At the PBE+D3(BJ) level, S_Ta^0 (next to 6 Se) in TaNbSSe3 (P3m1) (36-site supercell) shows an electronic DOS in a window of about ±0.4 eV centered on the Fermi energy of 0.609 states/eV per atom.
According to PBE0@PBE, rocksalt AgCl (Fm-3m) has a theoretical Eg of 3.11 eV. In experiments on it, the band gap is 3.25 eV.
At the LAK level, B3 AlAs shows an average volume per atom of 23.5 Å3/atom. As measured, it has a volume of 22.67 Å³/atom (diffraction).
According to PBE+D4, a 2H-CuInO2(11-20) slab (P63/mmc) (thickness t = 6.6 Å) has an E_vac − E_VBM of 4.60 eV.
According to DFT (PBE), TaNbN2 (Pmc21) has a lattice parameter a of 3.204 Å, a b-axis length of 5.725 Å, a unit-cell edge length c of 5.678 Å, a density of 9.624 g/cm3, an average distance from each atom to its closest neighbor of 2.054 Å and a shortest interatomic distance of 2.018 Å.
According to DFT (PBEsol), PbGeO3 (C2/m) (remark: without LO-TO splitting) has a top zone-centre optical mode of 697 cm-1.
According to MACE-MPA-0 (machine-learned potential), In3Sn (I4/mmm) has a compression modulus of 33 GPa.
According to DFT (PBEsol), the (010) surface of WRuO4 (Cmmm) (3.4 Å film) has a workfunction of 5.80 eV.
According to DFT (PBEsol), Ag_Mg in MgLu2S4 (I41/amd) (1 out of 4) has a lattice parameter a of 7.653 Å, a unit-cell edge length c of 10.93 Å, an average distance from the impurity site to the 4 nearest atoms of 2.485 Å and a change in average atomic volume of -0.095 %.
According to WC, a c-Si(110) slab (slab thickness 5.8 Å, H-passivated) has an EA of 3.45 eV.
According to DFT (PBE), CO2 (P3121) has a formation energy per atom of -0.67 eV/atom.
According to WC, a (110) film of BP (about 10 Å thick, with Sb for the outermost P) has a workfunction of 4.07 eV.
At the DFT-LDA level, a MgSiO3(100) slab (C2/m) (thickness t = 15.5 Å) shows an EA of 3.68 eV.
At the DFT-LDA level, ScNbCo2Sb2 (R3m) shows an average volume per atom of 17.0 Å3/atom.
At the LDA (VWN) level, a sheet of 2H-WSSe (P63mc) (2 layers) shows a harmonic mean of the directional hole effective masses of 1.055 m₀.
According to DFT (PBE), Cd_Al (next to 1 N) in Al3N2P (P3m1) (16.7% Cd doping) has an electronic DOS in a window of about ±0.4 eV centered on the Fermi energy of 0.164 states/eV per atom.